| Formula | Space group | System | Functional | Remark | Result | experiment |
|---|---|---|---|---|---|---|
| SiO2 | Pnnm | - | PBEsol | - | calculated widest gap near the Fermi level 5.621 eV; calculated gap between filled and empty levels 5.621 eV | SiO2 (amorphous, fused silica): band gap = 9.0 eV (298 K) |
| TaSrNO2 | I4cm | - | DD-r²SCANH | - | calculated widest gap near the Fermi level 3.318 eV; calculated gap between filled and empty levels 3.318 eV | TaSrNO2 (alloy, I4/mcm): band gap = 2.11 eV |
| Ag3SO4F | P-43m | Na substituting for Ag, 1 in 12 | HSE06 | - | calculated widest gap near the Fermi level 2.733 eV; calculated gap between filled and empty levels 2.733 eV | - |
| CdHgZn2S4 | Pm | Ga substituting for Cd, 1 in 4 | HSE06 | - | calculated widest gap near the Fermi level 1.734 eV; calculated gap between filled and empty levels 0.000 eV | - |
| SnGa2In2O8 | P-1 | indium-site aluminum, substituted fraction x = 1/4 | evGW0@r²SCAN | - | calculated widest gap near the Fermi level 3.623 eV; calculated gap between filled and empty levels 3.623 eV | - |
| Al2GaPSb2 | P3m1 | phosphorus-site germanium (next to 3 Al and 1 Ga), substituted fraction x = 1/6 | PBEsol | - | calculated widest gap near the Fermi level 0.225 eV; calculated gap between filled and empty levels 0.000 eV | - |
| Y3VO7 | C2221 | - | r²SCAN+rVV10 | - | calculated widest gap near the Fermi level 1.837 eV; calculated gap between filled and empty levels 1.837 eV | - |
| RbTe | P-62m | neutral hydrogen interstitial defect, 36 atoms per supercell | AM05 | doubtful | calculated widest gap near the Fermi level 0.524 eV | - |